[r²SCAN+rVV10] AlVAs2O6 (R3): volume = 13 Å³ per atom
[r²SCAN+U] CuBO3 (Pnma): volume = 13 Å³ per atom
[AMSET without the carriers' screening of phonons (r²SCAN's bands fitted to HSE06's, with spin-orbit coupling)] BiTe4I (P3m1), temperature: 600, bands: hse06, carriers: holes, doping: 19: Seebeck coefficient with 10¹⁹ holes per cm³ at 600 K by AMSET = 285 μV/K, peak power factor with holes at 600 K by AMSET = 6.4 μW/(cm K²), peak power factor with holes at 600 K by AMSET along the best axis = 9.4 μW/(cm K²), ratio of the best axis's peak power factor with holes at 600 K by AMSET to the worst axis's at that doping = 14.3, peak figure of merit with holes at 600 K for an assumed lattice = 0.32
[r²SCAN] CaPr2Ni2 (P-6m2): highest vibration at Γ, without the longitudinal shift = 276 cm⁻¹, lowest optical vibration = 46 cm⁻¹, frequency of Ca in step with its own copies = 71 cm⁻¹
[r²SCAN] NiPtPb2 (P-3m1), (10-11) surface, no spin: work function = 4.2 eV
[r²SCAN] BeAlF5 (C2/c): shear modulus = 39 GPa, Young's modulus = 93 GPa
[r²SCAN] LaMoBO6 (P21): volume = 13 Å³ per atom; vs experimental value: volume = 12.79 Å³/atom (293 K, diffraction)
[r²SCAN] HoCuAsO (P4/nmm) (remark: 4f moments left out): magnetic moment = 0.0 μB per atom
[r²SCAN] Ba2SnSbO6 (Fm-3m): contrast of the reflectance between polarisations at 555 nm = 0 points
[HSE06, on the structure from r²SCAN+rVV10] MnNbTe (F-43m): electronic permittivity in HSE06 = 23.31
[r²SCAN+rVV10] Cd6InSb4I3 (Fm-3m), (1 1 1) surface: ionization energy = 5.6 eV
[G₀W₀@r²SCAN] Ba2MgNbO6 (Fm-3m): narrowing of the bands at the Fermi level by G0W0 from r2SCAN = 3 %, occupied bandwidth by G0W0 from r2SCAN = 5.14 eV, quasiparticle weight Z at the Fermi level by G0W0 from r2SCAN = 0.46